Computed values

PBE+U predicts that monoclinic AgCrOF$_3$ (P2$_1$, #4) has a formation energy of -2.08 eV/atom.
GGA-PBEsol gives orthorhombic CuPAsI (Pmm2, #25) a density of 6.010 g/cm³, a mean distance to the nearest neighbour of 2.496 Å, a lattice constant a of 3.399 Å, a lattice constant b of 4.279 Å, a lattice constant c of 5.630 Å and a mean distance from the Cu site to its 8 nearest neighbours of 2.925 Å.
r²SCAN gives orthorhombic HfTa$_2$C$_3$ (Immm, #71) (-0.5% biaxial strain in the (001) plane) a density of states within about 0.2 eV of the Fermi level of 0.262 states/eV per atom, an energy relative to the unstrained cell of 1.212 meV/atom and a mean in-plane stress, positive in tension of -3.457 GPa.
GGA-PBEsol predicts that monoclinic SnCSi$_2$O$_8$ (C2, #5) (remark: doubtful) has a hole mass (harmonic mean over directions) of 3.396 m_e.
MS2 predicts that orthorhombic ordered Ge$_{0.5}$Sn$_{0.5}$O$_2$ (Cmmm, #65) has a volume of 10.8 Å³/atom.
GGA-PBEsol gives spinel trigermanium tetranitride a shear modulus (Hill average) of 168.2 GPa, a Young's modulus (Hill average) of 407.4 GPa, an elastic constant C11 of 380.1 GPa, an elastic constant C44 of 225.2 GPa and a Poisson's ratio (Hill average) of 0.211. In the lab, it shows a shear modulus of 188 GPa (laser ultrasonics).
GGA-PBE predicts that monoclinic Ti$_2$ZrMoC$_4$ (C2/m, #12) has a volume of 10.9 Å³/atom.
GGA-PBE gives Al5As3Sb2 (Imm2) (on the lattice of Ga5As3Sb2) a mean electron effective mass of 0.35 m_e.